DFT results

At the EAM (force field) level, intermetallic Fe$_5$Co$_3$ [Im-3m, no. 229] ((111) biaxial strain, ε = +1.5%) shows a V/N of 11.7 A^3/atom.
According to PW91, LuScTa2O8 [Cm] (-1% uniaxial strain along [100]) has a V/N of 14.5 A^3/atom.
According to PBEsol, Ti$_4$SiAl$_3$ [Cmmm, no. 65] has a V/N of 15.2 A^3/atom.
At the PBE level, silver(II) oxide [P4$_2$/mmc, no. 131] ((001) biaxial strain, ε = -0.8%) shows a V/N of 15.1 A^3/atom. As measured, unstrained AgO (C2/c) has a volume of 13.33 Å³/atom (diffraction).
According to PET-OMAD-S (machine-learned potential), titanium gallium boride (Ti$_2$GaB) [P6$_3$/mmc, no. 194] has a V/N of 14.3 A^3/atom.
According to SevenNet-0 (machine-learned potential), strontium calcium tin oxide (SrCaSn$_2$O$_6$) [P4/mmm, no. 123] has a V/N of 13.7 A^3/atom.
According to rigid-ion Morse (force field), strontium titanate [P6$_3$/mmc, no. 194] (ε_[1-100] = +1%, uniaxial) has a V/N of 12.6 A^3/atom. In the lab, unstrained SrTiO3 (Pm-3m) shows a volume of 11.91 Å³/atom (diffraction).
According to PET-MAD-S 1.6 (machine-learned potential), Ge$_2$SiC [P-4m2, no. 115] ((100) biaxial strain, ε = -2%) has a V/N of 15.9 A^3/atom.
According to MEAM (force field), Al [Im-3m] has a V/N of 16.8 A^3/atom. In the lab, Al (Fm-3m) shows a volume of 16.41 Å³/atom (diffraction).
According to optB86b-vdW, zirconium silicate [F-43m, no. 216] has a V/N of 23.6 A^3/atom. Experiment gives ZrSiO4 (I41/amd) a volume of 10.93 Å³/atom (diffraction).
At the MACE-MPA-0 (machine-learned potential) level, titanium niobium nitride (TiNbN$_2$) [P-6m2, no. 187] shows a V/N of 10.4 A^3/atom.
According to PBE, vanadium molybdenum nitride (VMo$_3$N$_4$) [P-3m1, no. 164] has a V/N of 9.8 A^3/atom.